First-principles data

Within MACE-MPA-0 (machine-learned potential), a neutral hydrogen interstitial defect (Hᵢ) in zinc-blende AlP [F4̄3m] (in the phosphorus-rich limit, using a cell of 54 atoms) is found to have a defect formation energy of 1.54 eV.
A 2D form of ordered W₀.₅Mo₀.₅Se₂ [Pmma] (1-layer) was studied in HSEsol, where its ionization potential equals 5.68 eV.
SnSi7 [R3] was studied in PBEsol, where its calculated occupied-unoccupied gap equals 0.000 eV.
PtPdGe₂ [Pmc2₁] was studied in PBEsol, where its enthalpy of formation equals -0.51 eV per atom.
Pb₂ZrTiO₆ [Pmm2] was studied in HSEsol, where its calculated widest gap in the density of states around E_F equals 3.667 eV and its calculated occupied-unoccupied gap equals 3.667 eV.
Within LDA, monoclinic ZrO₂ [P2₁/c] (remark: doubtful: it includes the strain energy of another functional's geometry) is found to have an enthalpy of formation of -3.83 eV per atom. As measured, it has a formation enthalpy of -1097.5 kJ/mol, or -3.7916 eV/atom (baddeleyite, 298 K).
Within PBE, the delafossite CuInO₂(101̄0) surface [R3̄m] (slab thickness = 5.7 Å) is found to have a work function Φ of 5.49 eV.
LaFeO₃ [R3̄c] was studied in PBE+U, where its average DOS within approximately ±0.4 eV of the Fermi level equals 0.057 states/eV per atom, its spin polarization near the Fermi level equals -5.03 % and its maximum spin magnetic moment on a single atom equals 4.220 μB. In the lab, LaFeO3 (Pnma) shows an ordered moment of 3.77 μB (powder, for Fe, time-of-flight neutron diffraction).
Within PBE, sodium replacing lithium (Na_Li) (3-fold site) in Li₂HfWO₆ [R3] (substituted fraction x = 1/8) is found to have an a of 5.272 Å, a c-axis lattice parameter of 13.90 Å, an average distance from the dopant site to its 3 nearest neighbors of 2.197 Å and an atomic volume change ΔΩ/Ω_0 of 2.190 %.
Within PBE, a neutral manganese vacancy defect (Vac_Mn) in spinel Sc₂MnSe₄ (28 atoms per supercell) is found to have an average outward breathing displacement of the defect's nearest neighbours of 0.011 Å and a largest host-atom relaxation distance of 0.104 Å.
Within HSE06@PBE, NaNbS₂ [P6₃/mmc] is found to have a calculated bandgap energy of 0.99 eV.
Within PBEsol, a neutral hydrogen interstitial defect (Hᵢ) in Sn₂Ge₅Si₅ [Pm] (24 atoms per supercell) is found to have a largest host-atom relaxation distance of 0.558 Å.
the Cd₃SSeTe(010) surface [Imm2] (slab thickness = 6.6 Å) was studied in PBE, where its calculated minimum direct energy gap equals 1.221 eV.
Within HSEsol, the (11-20) surface of InAlAsSb [R3m] (6.5 Å film) is found to have an electron affinity χ of 4.66 eV.
Within r2SCAN, TiNbSi₄ [F222] is found to have an enthalpy of formation of -0.54 eV per atom.
the Sr₂HfO₄(010) surface [Pbam] (slab thickness = 10.3 Å) was studied in PBE0@PBE, where its electron affinity χ equals 0.95 eV.